compound & space group & system & functional & remark & result & lab value \\
\hline
MoSSe & - & sheet, untwisted bilayer, S facing a hollow of the other layer & LDA & - & theoretical minimum direct energy gap 0.996 eV & - \\
tetragonal CsNaTe & P4/nmm, No. 129 & - & PBE & - & static k value 9.2 & - \\
WTe$_2$ & - & sheet & PBEsol & - & E$_{vac}$ − E$_{VBM}$ 4.70 eV & - \\
orthorhombic K$_2$PtSe$_2$ & Immm, No. 71 & - & HSE06@PBE & - & theoretical energy band gap 2.00 eV & - \\
Bi2SeTe2 & - & sheet & MACE-MPA-0+D3(BJ) (machine-learned potential) & - & E$_f$ -0.25 eV per atom & - \\
Ga3AlN2SbP & Cm & 1 + 1 superlattice & PBEsol & - & density of states within about 0.4 eV of the Fermi energy 0.194 states/eV per atom & - \\
NbS$_2$ & - & sheet & PBE & - & work function φ 5.41 eV & - \\
SnGeTeSe & Pm & - & MS2 & doubtful: it includes the strain energy of another functional's geometry & E$_f$ -0.19 eV per atom & - \\
orthorhombic V$_2$NbCN$_2$ & Amm2, No. 38 & - & PET-MAD-S 1.6 (machine-learned potential) & - & elastic Debye temperature θ$_D$ 706.6 K & - \\
WMoS4 & P-6m2 & - & PBE+D3(BJ) & - & ρ$_{calc}$ 6.517 g/cc; average nearest-neighbor distance ⟨d$_{NN}$⟩ 2.403 Å; a-axis lattice constant 3.151 Å; c lattice constant 12.10 Å; S–neighbour distance averaged over the 3 closest atoms 2.403 Å & - \\
monoclinic ScAlIn$_2$N$_4$ & P2/m, No. 10 & superlattice with 1/1 periodicity & PBE & - & isotropic shear modulus μ (Hill approximation) 106.2 GPa; Hill-averaged Young's modulus 267.8 GPa; harmonic average of the effective mass of holes over crystal directions 0.465 mₑ & - \\
SnSSe & - & sheet, 180°-twisted bilayer, Se-on-Sn stacking & r2SCAN+D3(BJ) & doubtful & EA 5.67 eV & - \\
tetragonal ordered Al$_{0.5}$Ga$_{0.5}$P & P$\bar{4}$m2, No. 115 & superlattice with 1/1 periodicity & WC & - & elastic Debye temperature θ$_D$ 469.4 K & - \\
Sb$_2$Se$_3$ & - & sheet, two monolayers stacked with a 180° twist, selenium above selenium & PBE0@PBE & - & theoretical minimum direct energy gap 1.343 eV & - \\
orthorhombic MnNi$_6$Co & Amm2, No. 38 & - & LDA & - & density of states within about 0.4 eV of the Fermi energy 1.490 states/eV per atom; spin polarisation near the Fermi level -25.88 %; maximum atom-resolved spin moment 2.770 μ_B & - \\
rhombohedral AlGaPAs & R3m, No. 160 & superlattice with 1/1 periodicity & MACE-MPA-0 (machine-learned potential) & - & E$_f$ -0.46 eV per atom & - \\
NaLiBi2Te4 & I-4m2 & 1 + 1 superlattice & r2SCAN & - & E$_f$ -0.59 eV per atom & - \\
Zn4TeSSe2 & P3m1 & 2 + 2 superlattice & HSE06@PBE & - & theoretical energy band gap 1.22 eV & - \\
TaS$_2$ & - & sheet, two monolayers stacked with a 180° twist, sulfur above sulfur & rev-vdW-DF2 & - & density of states within about 0.2 eV of the Fermi energy 0.513 states/eV per atom; interlayer binding energy of the bilayer 0.266 J m⁻² & - \\
trigonal ordered CdSe$_{0.5}$Te$_{0.5}$ & P3m1, No. 156 & - & WC & doubtful: the gap is so narrow that the bands may be crossed or inverted & theoretical energy band gap 0.09 eV & - \\
chalcopyrite CuGaS$_2$ & - & - & PBE & - & ρ$_{calc}$ 4.274 g/cc; average nearest-neighbor distance ⟨d$_{NN}$⟩ 2.315 Å; a-axis lattice constant 5.370 Å; c lattice constant 10.64 Å; S–neighbour distance averaged over the 4 closest atoms 2.318 Å & density 4.4 g/cm³ (gallite), a = 5.36, c = 10.49 Å (tetragonal) \\
MnP-type PdGe & Pnma & - & PBEsol & - & a-axis lattice constant 5.716 Å; unit cell dimension b 3.570 Å; c lattice constant 6.203 Å; ρ$_{calc}$ 9.396 g/cc; average nearest-neighbor distance ⟨d$_{NN}$⟩ 2.483 Å; Ge–neighbour distance averaged over the 8 closest atoms 2.657 Å & a = 5.782, b = 3.481, c = 6.259 Å (diffraction, on the paper's own axes) \\
monoclinic Cd$_4$AsPCl$_2$ & Pm, No. 6 & superlattice with 1/1 periodicity & PBE & - & E$_f$ -0.42 eV per atom & - \\
GeSe$_2$ & - & sheet, 2L, parallel orientation, Se eclipsing Se & PBE & - & work function φ 5.51 eV & - \\
orthorhombic ordered AlP$_{0.75}$As$_{0.25}$ & Amm2, No. 38 & - & PBE & - & direction-averaged optical dielectric constant 8.461; isotropically averaged refractive index n(λ → ∞) 2.909 & - \\
tetragonal SiC$_3$ & P$\bar{4}$m2, No. 115 & - & r2SCAN & - & E$_f$ 0.41 eV per atom & - \\
trigonal Ti$_4$AlGaC$_2$ & P$\bar{3}$m1, No. 164 & superlattice with 2/2 periodicity & PET-OMAD-S (machine-learned potential) & - & isotropic shear modulus μ (Hill approximation) 100.5 GPa; Hill-averaged Young's modulus 240.6 GPa; Poisson's ratio (Hill) 0.198; polycrystalline longitudinal sound velocity 7.445 km/s; transverse acoustic velocity v$_T$ in polycrystalline form 4.571 km/s; elastic Debye temperature θ$_D$ 631.1 K & - \\
BiSbTe$_3$ & - & sheet, two monolayers in the same orientation, tellurium above antimony & PBE+D3 & doubtful & EA 4.39 eV & - \\
BiSbSeTe$_2$ & - & sheet, two monolayers in the same orientation, tellurium above selenium & HSE06 & doubtful & EA 4.31 eV & - \\
MoTe$_2$ & - & sheet & rev-vdW-DF2 & - & E$_{vac}$ − E$_{VBM}$ 5.09 eV & - \\
cubic BaTiO$_3$ & Pm$\bar{3}$m, No. 221 & - & WC & - & theoretical energy band gap 1.64 eV & band gap 3.41 eV (thermal gap from high-temperature equilibrium conductivity (above 600 C), conductivity minimum vs PO2) \\
face-centered cubic Cu & - & - & PBE & - & ρ$_{calc}$ 8.811 g/cc; average nearest-neighbor distance ⟨d$_{NN}$⟩ 2.568 Å; a-axis lattice constant 3.632 Å; Cu–neighbour distance averaged over the 12 closest atoms 2.568 Å & density 8960 kg/m³ (at STP), a = 3.61 Å (cubic) \\